Simulation summary

| Formula | Symmetry | measured | Method | Remark | Formation energy per atom [eV atom⁻¹] |
|---|---|---|---|---|---|
| PrNi5 | P6/mmm | formation enthalpy -160.6 kJ/mol, or -0.2774 eV/atom (CaCu5 type) | r2SCAN+rVV10 | - | -0.22 |
| In₅RhCe | P4/mmm | - | vdW-DF2 | - | -0.36 |
| Ag₂KPS₄ | I4̄2m | - | HSEsol | - | -0.59 |
| C15 Al₂Ca | Fd3̄m | formation enthalpy -100 kJ/mol | DFT (PBE) | - | -0.33 |
| Ti₄O₇ | P1̄ | formation enthalpy -3404.5 kJ/mol (single crystal, 298.15 K, 3rd law equilibria) | B3LYP | - | -3.31 |
| xenotime TbPO₄ | - | formation enthalpy -1969 kJ/mol (powder, 298.15 K, oxide-melt solution calorimetry) | optB88-vdW | - | -3.24 |
| zinc-blende CdS | F4̄3m | formation enthalpy -147.6 kJ/mol (powder, 298 K, oxide melt drop solution calorimetry) | SCAN | - | -0.78 |
| Tl₂Te | C2/c | formation enthalpy -80.3 kJ/mol (298 K) | PBE0 | - | -0.36 |
| Ru₂USi₂ | I4/mmm | - | optB88-vdW | - | -0.62 |
| Na3MoO4Cl | P4/nmm | - | DFT (r2SCAN) | - | -2.21 |
| rock-salt KH | - | formation enthalpy -0.314 eV/atom (rock-salt, 298 K) | optB86b-vdW | - | -0.30 |
| In₂Li₂SiS₆ | Cc | - | SCAN | - | -1.04 |
| jeppeite (K2Ti6O13) | C2/m | - | optB86b-vdW | - | -3.12 |
| beta-MoMgO₄ | C2/m | formation enthalpy -341.2 kcal/mol, or -2.466 eV/atom (298 K, EMF) | r2SCAN+D3 | D3 may have made this false | -2.50 |
| Cr₂GeC MAX phase | P6₃/mmc | - | SCAN | - | -0.04 |
| Li2ZnSnSe4 | Pc | - | HSE06+D3 | - | -0.94 |
| atokite (SnPd₃) | - | - | PET-MAD (a learned potential that was trained on r2SCAN), at its own relaxed structure and not DFT's | - | -0.50 |
| L12 Al₃Sc | - | formation enthalpy -174 kJ/mol, or -0.451 eV/atom (L12 ordered cubic, 300 K) | revPBE | - | -0.44 |
| Pt₂B | P6₃/mmc | - | r2SCAN-L | - | -0.15 |
| alpha-MnS | Fm3̄m | formation enthalpy -214 kJ/mol (298 K, thermochemical tables) | LAK | - | -1.14 |
| orthorhombic Ca₂Ge | - | - | DFT (PBE) | - | -0.62 |
| triclinic TlSbS₂ | - | - | DFT (LDA) | - | -0.33 |
| Co₃LuB₂ | P6/mmm | - | revPBE | - | -0.49 |
| antifluorite K₂Se | - | formation enthalpy -394 kJ/mol (298 K, thermochemical tables) | revTPSS | - | -1.16 |